First-principles data

Rb2LiCrF6 [Fm-3m]
functional: PBE+U
atomic volume: 14 Å³ per atom

ZrNb3Al2C2 [P3m1], at 1.5 GPa
functional: DFT (LDA)
atomic volume: 15 Å³ per atom

schuetteite (Hg3SO6) [P3_121]
functional: rev-vdW-DF2
atomic volume: 15 Å³ per atom
observed: Hg3SO6 (P31): volume 14.37 Å³/atom (diffraction)

SnSi3Ge4 [R3m], ε_biax = -3.6% in the (10-10) plane
functional: DFT-PBEsol
atomic volume: 22 Å³ per atom

Sr2TiNbO6 [P4/mmm]
functional: MACE-MPA-0 (machine-learned potential)
atomic volume: 13 Å³ per atom

AuCuSn2 [P-3m1], +1.5% uniaxial strain along [1-100]
functional: DFT-PBEsol
atomic volume: 20 Å³ per atom

La4InSnSi4 [P4/m], at p = 6 GPa
functional: DFT-r2SCAN
atomic volume: 24 Å³ per atom

Mn2AsCl [P-6m2]
functional: MACE-MPA-0 (machine-learned potential)
atomic volume: 19 Å³ per atom

In3AlO6 [Cm]
functional: MACE-MPA-0 (machine-learned potential)
atomic volume: 13 Å³ per atom

Ge5Si3 [P3m1]
functional: PET-OMAD-S (machine-learned potential)
atomic volume: 22 Å³ per atom

ScTaV2Re2 [Imm2], at p = 12 GPa
functional: DFT-PBEsol
atomic volume: 15 Å³ per atom

WAg [Pm-3m], at 2 GPa
functional: DFT-r2SCAN
atomic volume: 16 Å³ per atom